At the r2SCANh, of the electrons alone, at long wavelengths level, magnesium tungstate in #12 shows a birefringence of 0.019 and a refractive index of 1.727. When MgWO4 (P2/c) is measured, the refractive index is 1.988 (at 633 nm, least principal value, prism coupler).
According to r2SCAN, of the electrons alone, at long wavelengths, TiGeO₄ in #14 has a birefringence of 0.162 and a refractive index of 2.358.
At the r2SCAN, of the electrons alone, at long wavelengths level, Mg₂Sn(CN₂)N₂ in #164 shows a birefringence of 0.094 and a refractive index of 2.178.
According to r2SCAN, of the electrons alone, at long wavelengths, Pb₃Bi₂Te₆ in #70 has a birefringence of 0.522 and a refractive index of 5.645.
At the r2SCAN+U, of the electrons alone, at long wavelengths level, rhodium vanadate in #109 shows a birefringence of 0.235 and a refractive index of 3.969.
At the HSE06, of the electrons alone, at long wavelengths level, ordered CsSn₂.₅Si₁.₅B₈N₈F₁₂ in #1 shows a birefringence of 0.221 and a refractive index of 1.547.
According to r2SCAN+U, of the electrons alone, at long wavelengths, NaCu₃Ti₂O₆ in #12 has a birefringence of 0.060 and a refractive index of 2.423.
At the r2SCANh, of the electrons alone, at long wavelengths level, strontium tantalum oxynitride in #9 shows a birefringence of 0.310 and a refractive index of 2.378.
At the r2SCAN, of the electrons alone, at long wavelengths level, RaZrO₃ in #221 shows a birefringence of 0.000 and a refractive index of 2.135.
At the r2SCAN, of the electrons alone, at long wavelengths level, Tl₂AgInSb₂Te₂Se₄ in #164 shows a birefringence of 0.210 and a refractive index of 4.473.
At the r2SCAN, of the electrons alone, at long wavelengths level, NaInS2 in R-3m shows a birefringence of 0.323 and a refractive index of 2.311.
According to r2SCAN, of the electrons alone, at long wavelengths, Na₂Mg₂Al(PO₄)₃ in #5 has a birefringence of 0.005 and a refractive index of 1.470.
According to r2SCAN, of the electrons alone, at long wavelengths, InSb₂S₄Cl in #12 has a birefringence of 0.337 and a refractive index of 3.043.
At the HSEsol, of the electrons alone, at long wavelengths level, ZnAuSCl in Pmc21 shows a birefringence of 0.187 and a refractive index of 2.043.
At the r2SCAN, of the electrons alone, at long wavelengths level, Li₂TiS₃ in #148 shows a birefringence of 0.584 and a refractive index of 3.096.
At the HSE06, of the electrons alone, at long wavelengths level, lithium metatitanate in #71 shows a birefringence of 0.343 and a refractive index of 2.115.